DFT results

With HSE, we obtain for MgSn2WO6 (No. 146) (remark: doubtful; without LO-TO splitting) a highest-frequency Γ mode without LO–TO splitting of 840 cm^-1. With GGA-PBEsol, we obtain for ZrNbWAl9 (No. 42) (remark: without LO-TO splitting) a highest-frequency Γ mode without LO–TO splitting of 380 cm^-1. Calculations on Nb4Ru2Mo3 (P-3m1) with MACE-MPA-0 (machine-learned potential) (remark: without LO-TO splitting) yield a highest-frequency Γ mode without LO–TO splitting of 227 cm^-1. With r²SCAN, we obtain for ScZr4Sn (No. 65) (remark: without LO-TO splitting) a highest-frequency Γ mode without LO–TO splitting of 213 cm^-1. With GGA-PBEsol, we obtain for Sr5MgO6 (C2/m) (+3% biaxial strain in the (100) plane, other dimensions held) (remark: without LO-TO splitting) a highest-frequency Γ mode without LO–TO splitting of 422 cm^-1. Calculations on BeMgSnSiP4 (No. 82) with GGA-PBEsol (remark: without LO-TO splitting) yield a highest-frequency Γ mode without LO–TO splitting of 515 cm^-1. With r2SCAN+D3(BJ), we obtain for orthorhombic SiSe2 (remark: without LO-TO splitting) a highest-frequency Γ mode without LO–TO splitting of 508 cm^-1. In the lab, it shows a highest zone-centre phonon of 515 cm⁻¹ (bulk chain structure of edge-sharing tetrahedra, Raman). Calculations on RuCu2Ag (No. 156) with r²SCAN (remark: without LO-TO splitting) yield a highest-frequency Γ mode without LO–TO splitting of 241 cm^-1. Calculations on MgYPt2 (No. 225) with HISS (remark: without LO-TO splitting) yield a highest-frequency Γ mode without LO–TO splitting of 243 cm^-1. Calculations on Sr2CuZnO4 (No. 123) (-1% (001) biaxial strain) with CHGNet 0.3.0 (machine-learned potential) (remark: without LO-TO splitting) yield a highest-frequency Γ mode without LO–TO splitting of 682 cm^-1. Calculations on HfNbTa2Ge2 (No. 63) (under an applied pressure of 10 GPa) with r²SCAN (remark: without LO-TO splitting) yield a highest-frequency Γ mode without LO–TO splitting of 292 cm^-1. With GGA-PBEsol, we obtain for MgPtIn (No. 107) (remark: without LO-TO splitting) a highest-frequency Γ mode without LO–TO splitting of 294 cm^-1. Calculations on NiAgIn4 (No. 123) with GGA-PBEsol (remark: without LO-TO splitting) yield a highest-frequency Γ mode without LO–TO splitting of 188 cm^-1. Calculations on SrInN (P4/nmm) with HSE12s (remark: without LO-TO splitting) yield a highest-frequency Γ mode without LO–TO splitting of 641 cm^-1. Calculations on Sr2CdTeO6 (No. 225) with GGA-PBEsol (remark: without LO-TO splitting) yield a highest-frequency Γ mode without LO–TO splitting of 770 cm^-1. With r2SCAN+rVV10, we obtain for MnZnSe2 (No. 115) (remark: not the ground state; without LO-TO splitting) a highest-frequency Γ mode without LO–TO splitting of 233 cm^-1. Calculations on Hf3CN2 (No. 71) with GGA-PBEsol (remark: without LO-TO splitting) yield a highest-frequency Γ mode without LO–TO splitting of 617 cm^-1. With MACE-MPA-0 (machine-learned potential), we obtain for KTlS5 (No. 8) (remark: without LO-TO splitting) a highest-frequency Γ mode without LO–TO splitting of 448 cm^-1. With r²SCAN, we obtain for Hf2V3Pt (No. 166) (uniaxial strain ∥ [0001]: -0.75%) (remark: without LO-TO splitting) a highest-frequency Γ mode without LO–TO splitting of 334 cm^-1. Calculations on Sn6Se2Te3S (No. 5) with SevenNet-l3i5 (machine-learned potential) (remark: without LO-TO splitting) yield a highest-frequency Γ mode without LO–TO splitting of 170 cm^-1. With GGA-PBEsol, we obtain for Zn4OTe3 (No. 215) (+3% (001) biaxial strain) (remark: without LO-TO splitting) a highest-frequency Γ mode without LO–TO splitting of 325 cm^-1. With r²SCAN, we obtain for HgZn2CdSSe3 (No. 8) (-0.75% (001) biaxial strain) (remark: without LO-TO splitting) a highest-frequency Γ mode without LO–TO splitting of 273 cm^-1. Calculations on Al4PtNi (Cmmm) with GGA-PBEsol (remark: without LO-TO splitting) yield a highest-frequency Γ mode without LO–TO splitting of 334 cm^-1. With SevenNet-0 (machine-learned potential), we obtain for ScBiOS2 (No. 46) (remark: without LO-TO splitting) a highest-frequency Γ mode without LO–TO splitting of 556 cm^-1. With HSE, we obtain for BaCaSe2 (No. 194) (lattice fixed to that of BaCaS2) (remark: without LO-TO splitting) a highest-frequency Γ mode without LO–TO splitting of 274 cm^-1. Calculations on TiSn3S7Se (No. 160) with PET-OMat-S (machine-learned potential) (remark: without LO-TO splitting) yield a highest-frequency Γ mode without LO–TO splitting of 313 cm^-1. With GGA-PBEsol, we obtain for CaGe (Cmcm) (remark: without LO-TO splitting) a highest-frequency Γ mode without LO–TO splitting of 223 cm^-1. Calculations on AgCuGa2O4 (No. 187) (biaxially strained by -3.6% in the (0001) plane, cell otherwise fixed) with PET-OMat-S (machine-learned potential) (remark: without LO-TO splitting) yield a highest-frequency Γ mode without LO–TO splitting of 742 cm^-1. With GGA-PBEsol, we obtain for Cd5OSe4 (I-4m2) (on the lattice of Cd5OS4) (remark: without LO-TO splitting) a highest-frequency Γ mode without LO–TO splitting of 446 cm^-1. With r²SCAN, we obtain for BaCa3O4 (Cmmm) (remark: without LO-TO splitting) a highest-frequency Γ mode without LO–TO splitting of 496 cm^-1. With HSE, we obtain for CoAlF5 (No. 71) (remark: without LO-TO splitting) a highest-frequency Γ mode without LO–TO splitting of 725 cm^-1. Calculations on PtAu4 (I4/m) (-1.5% biaxial strain in the (100) plane) with r²SCAN (remark: without LO-TO splitting) yield a highest-frequency Γ mode without LO–TO splitting of 139 cm^-1.